optPBE-vdW run on Co3GaZn2 [P-3m1, no. 164] finished: ΔHf = -0.1 eV/atom
DFT-r2SCAN run on NbNi2Si10TaTi2 [I4/mmm, no. 139] finished: density of states N(E) averaged over approximately EF ± 0.4 eV = 0.379 states/eV per atom
DFT-r2SCAN run on Ag2Cu4Ni3Sn3 [P3m1] (remark: doubtful: it includes the strain energy of another functional's geometry) finished: ΔHf = 0.0 eV/atom
DFT (LDA) run on Co2Fe2Ni3Pt [I4mm, no. 107] finished: density of states N(E) averaged over approximately EF ± 0.2 eV = 1.074 states/eV per atom, spin polarisation of the electronic states near the Fermi level = -57.53 %, largest local spin magnetic moment μ_spin = 2.535 μB
DFT-PBEsol run on Al4As5B [I-4m2, no. 119] finished: CBM effective mass = 0.36 m_0
SevenNet-0 (machine-learned potential) run on AgBiIn2 [R3m, no. 160] finished: C44 = 4.34 GPa, ν_VRH = 0.457, isotropic aggregate VP = 2.402 km s⁻¹, polycrystalline shear wave velocity = 0.676 km s⁻¹, elastic Debye temperature θD = 75.84 K
DFT-HSE06 run on Cr2Se2Te2Ti [Cm, no. 8] finished: largest local spin magnetic moment μ_spin = 3.505 μB
DFT-r2SCAN run on Cu6Ni [C2/m, no. 12] (remark: doubtful: it includes the strain energy of another functional's geometry) finished: ΔHf = 0.0 eV/atom
DFT-HSE06 run on Co5Ni3Pt2 [Amm2], +6.75% shear strain between [010] and [001] finished: total magnetic moment per atom = 1.3 Bohr magnetons per atom
mBEEF run on Ni4Y3Zn2 [C2/m, no. 12] finished: density of states N(E) averaged over approximately EF ± 0.2 eV = 0.558 states/eV per atom
G0W0+BSE run on BiLi3O4 [I-43m, no. 217] finished: electron–hole binding energy of the lowest direct excitonic state = 0.756 eV, reflectance at 589 nm = 13.04 %, index of refraction at 589 nm = 2.130
DFT-HSE06 run on Ba2CdMg4Ni2Zn [P4mm, no. 99] (remark: doubtful) finished: density of states N(E) averaged over approximately EF ± 0.4 eV = 0.530 states/eV per atom
DFT-r2SCAN run on SSc3 [Cmcm, no. 63], +1.5% strain applied along the [010] axis finished: distance from scandium to the furthest atom in its first coordination sphere = 2.795 Å, mean ε_trans = -0.308 %
MACE-MPA-0+D3(BJ) (machine-learned potential) run on AgBGeSe4 [I-4] (remark: without LO-TO splitting) finished: maximum zone-center phonon frequency (no LO-TO splitting) = 514 cm⁻¹
PBEsol+D3(BJ) run on Ag [Fm-3m], -0.75% biaxial strain in the (111) plane finished: density of states N(E) averaged over approximately EF ± 0.2 eV = 0.252 states/eV per atom, mean Fermi speed = 14.44 10⁵ m/s
M06-HF run on vacancy-ordered double perovskite cesium hexabromoplatinate finished: calculated Eg = 7.1 eV; vs observed: optical gap 1.88 eV (powder)
DFT-PBEsol run on Hf2O6U [C2/m, no. 12] finished: largest local spin magnetic moment μ_spin = 1.982 μB
HSE06+D3 run on C4H6O2S2 [P-1, no. 2], under 1.5 GPa finished: V/N = 10 Å³/atom; vs observed: C4H6O2S2 (P-1) at ambient pressure: volume 10.92 Å³/atom (153 K, diffraction)
PET-MAD-S 1.6 (machine-learned potential) run on ZrAuAl [Pnma] finished: V/N = 18 Å³/atom
DFT-HSE06 run on C14 Laves phase Cr2Ti finished: V/N = 13 Å³/atom; vs observed: volume 14.05 Å³/atom (diffraction)
DFT (LDA) run on CeFe2Al3 [P6/mmm] finished: total magnetic moment per atom = 0.0 Bohr magnetons per atom
DFT-PBEsol run on Al2MgO6Si [R-3, no. 148] finished: ΔHf = -2.9 eV/atom
DFT-HSE06 run on rhombohedral LAO [R-3c, no. 167] finished: bulk modulus = 201 GPa; vs observed: bulk modulus 190 GPa
WC run on zinc blende beryllium selenide [F-43m, no. 216] finished: CBM effective mass = 0.34 m_0
SCAN run on CaCl3In [R3m, no. 160] (remark: doubtful: it includes the strain energy of another functional's geometry) finished: ΔHf = -2.0 eV/atom
DFT-PBEsol run on La6O6SeS2 [P-31m] finished: bulk modulus = 105 GPa
PET-MAD-S 1.6 (machine-learned potential) run on HfLa2Pb3Rh4 [P-4m2, no. 115] finished: V/N = 23 Å³/atom
WC run on half-Heusler BiErPd finished: total magnetic moment per atom = 0.9 Bohr magnetons per atom
DFT-HSE06 run on STe2Zn3 [I2_12_12_1, no. 24] finished: calculated Eg = 0.7 eV
DFT-PBEsol run on Cu3MgS2SeTe [Pm, no. 6] finished: density of states N(E) averaged over approximately EF ± 0.2 eV = 0.705 states/eV per atom
DFT-HSE06 run on B4GaP2Sb3 [R3m, no. 160] (remark: doubtful: it includes the strain energy of another functional's geometry) finished: ΔHf = 0.2 eV/atom
AM05 run on PbPtZr [F-43m, no. 216] (remark: without LO-TO splitting) finished: maximum zone-center phonon frequency (no LO-TO splitting) = 170 cm⁻¹